SrBi2HfS4O2 (P1) by DFT-PBEsol -> computed Eg 1.55 eV
TaHf₂Se₆ (C2/m, #12), nanosheet, 1L by HSE06+D3(BJ) -> computed Eg 0.00 eV
Cs3TlGa2O6 (C2/m) by GW (G0W0 from HSE06) -> computed Eg 3.44 eV
CoMnNbHf (F4̄3m, #216) by PBEsol+SOC -> computed Eg 0.00 eV
Ca2CdO3 (Immm), (001) surface, 15.0 Å film by DFT-PBEsol -> computed Eg 1.50 eV
LaBiO2Br2 (P4mm) by DFT-HSE06 -> computed Eg 3.08 eV
Nb2TiSnS4Se4 (C2/m) by DFT-HSE06 -> computed Eg 0.00 eV
Nb₂MgS₄ (1 0 0) surface (Pnnm, #58), film thickness 8.6 Å by HISS -> computed Eg 0.00 eV
Zn₂AgBa (112̄0) surface (R3̄m, #166), film thickness 4.5 Å by DFT-HSE06 -> computed Eg 0.00 eV
Y5HfP6 (C2/m), (010) surface, 5.9 Å film by DFT (LDA) -> computed Eg 0.00 eV
PtRh₂ (1 0 1) surface (I4/mmm, #139), film thickness 10.5 Å by DFT-HSE06 -> computed Eg 0.00 eV
Sn₃Pt₂Sc₃ (P6̄2m, #189) by WC -> computed Eg 0.00 eV
MnScCsBr₆ (112̄0) surface (P312, #149), film thickness 10.2 Å by HISS -> computed Eg 4.59 eV
SnAuSb₂ (1 0 0) surface (Cmmm, #65), film thickness 11.8 Å by DFT-r2SCAN -> computed Eg 0.00 eV
InAu2Sb (P4/mmm), (110) surface, 8.4 Å film by HISS -> computed Eg 0.00 eV
Ag₄Pd₅Pt (P4/mmm, #123) by r2SCAN+SOC -> computed Eg 0.00 eV
Ir₄CaSi₂ (P4₂/mnm, #136) by DFT-HSE06 -> computed Eg 0.00 eV
Al₃TaTi₂ (0 1 0) surface (Cmmm, #65), film thickness 17.8 Å by DFT-r2SCAN -> computed Eg 0.00 eV
NiS₂, film, in (100) orientation,, roughly 9 Å in thickness, outermost S sites occupied by Te by PBEsol+DMFT -> computed Eg 0.00 eV
ZnPt₂Sc (101̄0) surface (P6₃/mmc, #194), film thickness 11.1 Å by DFT-HSE06 -> computed Eg 0.00 eV
AlNaSi (1 0 0) surface (P4/nmm, #129), film thickness 8.2 Å by r2SCAN+D3(BJ) -> computed Eg 0.22 eV; vs experiment: bulk AlNaSi (P4/nmm): band gap 0 eV (a metal, no gap)
MoNb₁₀ (0 0 1) surface (C2/m, #12), film thickness 6.2 Å by SG4 -> computed Eg 0.00 eV
PdRhScMg, film, in (110) orientation,, roughly 11 Å in thickness, outermost Mg sites occupied by Li by v2-sregTM -> computed Eg 0.00 eV
CdSr₂PAs (Cmc2₁, #36) by HISS+SOC -> computed Eg 1.61 eV
Ga₆P₅Sb (Cm, #8) by HISS -> computed Eg 1.43 eV
PdScP (0 1 0) surface (Pnma, #62), film thickness 7.6 Å by r2SCAN+SOC -> computed Eg 0.40 eV
Ti₃Pb₂O₈ (1 1 0) surface (C2/m, #12), film thickness 5.3 Å by r2SCAN+rVV10 -> computed Eg 3.08 eV
Al₃Ga₂PtSc₃ (101̄0) surface (P6̄2m, #189), film thickness 17.3 Å by HSE12 -> computed Eg 0.00 eV
Hg₂Cd₂MgTe₅ (Imm2, #44) by HSE12s -> computed Eg 1.13 eV
AuAgCs₂Te₂ (112̄0) surface (P6̄m2, #187), film thickness 9.5 Å by DFT-HSE06 -> computed Eg 2.56 eV
CoAuS₂ (101̄0) surface (R3̄m, #166), film thickness 4.8 Å by DFT-PBEsol -> computed Eg 0.00 eV
Mg3Se2Te (Cc) by DFT-HSE06 -> computed Eg 3.20 eV